DFT results

| Formula | Symmetry | Case | observed | Theory | Remark | Ionization potential [eV] |
|---|---|---|---|---|---|---|
| zinc-blende InSb | F-43m | (110) surface, 13.9 Å film | ionisation energy = 4.77 eV (single crystal, (110) face, 300 K, p-type, 5e14 cm-3, photoelectric emission) | PBE | - | 4.40 |
| HgTe | F-43m | (110) surface, 9.4 Å film | HgTe (F-43m): ionisation energy = 5.5 eV (photoelectric threshold) | LDA | - | 5.03 |
| CuPt-ordered Ga2PAs (11-20) surface | - | 9.8-Å-thick slab | - | r²SCAN | - | 5.35 |
| Ga2SeS | #160 | 2D sheet, 3 monolayers | - | HSE06@PBE | doubtful | 5.54 |
| Ga3SeS2 | #12 | 2D sheet, 2 monolayers | - | PBE+D3(BJ) | - | 5.76 |
| GaAl4As5 (100) surface | #44 | 8.0-Å-thick slab | - | HSE06@PBE | - | 5.69 |
| NaI (sodium iodide) | - | slab cut parallel to the (110) plane, approximately 11 Å thick, with Rb on the outermost Na sites | - | PBEsol+D3(BJ) | - | 4.17 |
| NaSb | P21/c | (001) surface, 5.6 Å film | - | PBEsol | - | 3.40 |
| InAl2As3 (11-20) surface | #156 | 8.2-Å-thick slab | - | r²SCAN | - | 5.50 |
| SnO (tin monoxide) | #31 | 2D sheet, 1 layer thick | SnO (P4/nmm): ionisation energy = 4.65 eV (film, p-type, measured in air, photoelectron spectroscopy in air) | revTPSS | - | 5.49 |
| GaP (gallium phosphide) | - | (110) facet, 11.7-Å-thick slab | ionisation energy = 6.01 eV ((110) face) | PBE | - | 5.32 |
| Al3InN4 | Cm | (010) surface, 6.4 Å film | - | vdW-DF-cx | - | 5.56 |
| W3Se5S | - | 2D sheet | - | HSE06 | doubtful | 5.71 |
| In2AlP2As | Imm2 | (100) surface, 8.3 Å film | - | PBE | - | 5.34 |
| Si2N2O (disilicon dinitride oxide) | - | slab cut parallel to the (110) plane, approximately 9 Å thick, with Sb on the outermost N sites | - | LDA | - | 5.06 |
| InGaSSe | #8 | 2D sheet, 1 layer thick | - | PBE0@PBE | doubtful | 6.81 |
| YSc2InN4 | I-4m2 | (100) surface, 4.6 Å film | - | PBEsol | - | 3.61 |
| MgCaO2 (10-10) surface | #166 | 5.5-Å-thick slab | - | PBE+D3(BJ) | - | 4.45 |
| TaVO5 (010) surface | #11 | 7.5-Å-thick slab | - | PBE | - | 6.68 |
| Al2O3 (alumina) | #160 | (11-20) facet, 4.5-Å-thick slab | - | HSE06@PBE | - | 7.75 |
| YF3 (yttrium fluoride) | #164 | (10-10) facet, 17.0-Å-thick slab | - | AM05 | - | 8.88 |
| M'-type yttrium tantalate (010) surface | - | 11.1-Å-thick slab | - | PBE0@PBE | - | 9.17 |
| BaCaF4 (11-20) surface | #166 | 10.3-Å-thick slab | - | PW91 | - | 6.38 |
| ferroelectric orthorhombic hafnium oxide (100) surface | - | 7.8-Å-thick slab | - | rVV10 | - | 7.36 |